Calculated properties

At the DFT (r2SCAN) level, a (110)-oriented film of Ta2S3 (~11 Å thick) shows an E_vac − EF of 3.40 eV.
According to DFT (r2SCAN), the (110) surface of ZrNb4Mn5 [P4/mmm] (6.5 Å thin film) (remark: doubtful) has an E_vac − EF of 4.34 eV.
According to DFT (r2SCAN), a (101)-oriented film of Ta2Al (t ≈ 10 Å, outermost Al atoms replaced with B) has an E_vac − EF of 3.61 eV.
At the r2SCAN+SOC level, the (10-10) surface of Y3RhPd2Sn3 [P-62m] (13.0 Å film) shows an E_vac − EF of 3.19 eV.
At the DFT (r2SCAN) level, the (100) surface of BaCaGe [Pnma] (8.5 Å thin film) shows an E_vac − EF of 3.50 eV.
According to DFT-PBEsol, a (10-10)-oriented film of MoVC2 (t ≈ 10 Å, outermost C atoms replaced with Ge) has an E_vac − EF of 5.03 eV.
At the N12 level, the (100) surface of La2Rh2In3 [C2/m] (14.1 Å film) shows an E_vac − EF of 2.95 eV.
At the DFT-PBEsol level, the (11-20) surface of CoCuSnBi [P3m1] (8.1 Å film) shows an E_vac − EF of 4.46 eV.
At the DFT (r2SCAN) level, the (110) surface of YB6 [Pm-3m] (11.5 Å film) shows an E_vac − EF of 5.18 eV. Measurements on YB6 (Pm-3m) find a work function of 2.22 eV (extrapolated to 0 K; increases linearly with temperature, thermionic emission).
According to vdW-DF3-opt1, the (001) surface of Ti3Rh [Cmcm] (13.1 Å thin film) has an E_vac − EF of 4.36 eV.
According to r2SCAN+SOC, the (110) surface of Sc2SbTe [P4/mmm] (14.5 Å thin film) has an E_vac − EF of 3.54 eV.
According to DFT (r2SCAN), the (001) surface of NbRu6Al5 [Immm] (6.4 Å film) has an E_vac − EF of 4.67 eV.
At the DFT (r2SCAN) level, a sheet of Zr2TiSnTe8 [P2/m] (1 layer) shows an E_vac − EF of 5.27 eV.
According to BEEF-vdW, the (10-10) surface of HfTa2Nb2 [R-3m] (10.9 Å thin film) has an E_vac − EF of 3.92 eV.
According to DFT-PBEsol, the (100) surface of RuIr2Cu2Al4 [I-4m2] (4.0 Å film) has an E_vac − EF of 4.47 eV.
At the HSE03 level, the (010) surface of Nb11Mo [Cmmm] (13.8 Å film) shows an E_vac − EF of 4.62 eV.
At the N12 level, the (10-11) surface of Co4Cu [R-3m] (8.5 Å film) shows an E_vac − EF of 4.19 eV.
At the DFT-PBEsol level, the (311) surface of Cr [Im-3m] (3.8 Å thin film) (remark: doubtful) shows an E_vac − EF of 4.08 eV. Experimentally, Cr (Im-3m) has a work function of 4.5 eV.
At the DFT (r2SCAN) level, the (100) surface of HfRuNiSi2 [I-4m2] (5.7 Å film) shows an E_vac − EF of 4.56 eV.
At the hybrid DFT (HSE06) level, a (111)-oriented film of TaRh3 (t ≈ 11 Å, outermost Rh atoms replaced with Zn) shows an E_vac − EF of 4.69 eV.
At the r2SCAN+D3(BJ) level, the (001) surface of Ga2Al [P4/mmm] (6.1 Å film) shows an E_vac − EF of 4.70 eV.
At the r2SCAN+SOC level, the (100) surface of BaAuAgGe2 [I-4m2] (9.1 Å thin film) shows an E_vac − EF of 3.67 eV.
At the DFT-PBEsol level, the (100) surface of Ru2Ir3Co2 [C2/m] (8.7 Å film) shows an E_vac − EF of 4.97 eV.
According to WC, the (110) surface of VRuCoGa [F-43m] (6.2 Å thin film) has an E_vac − EF of 4.63 eV.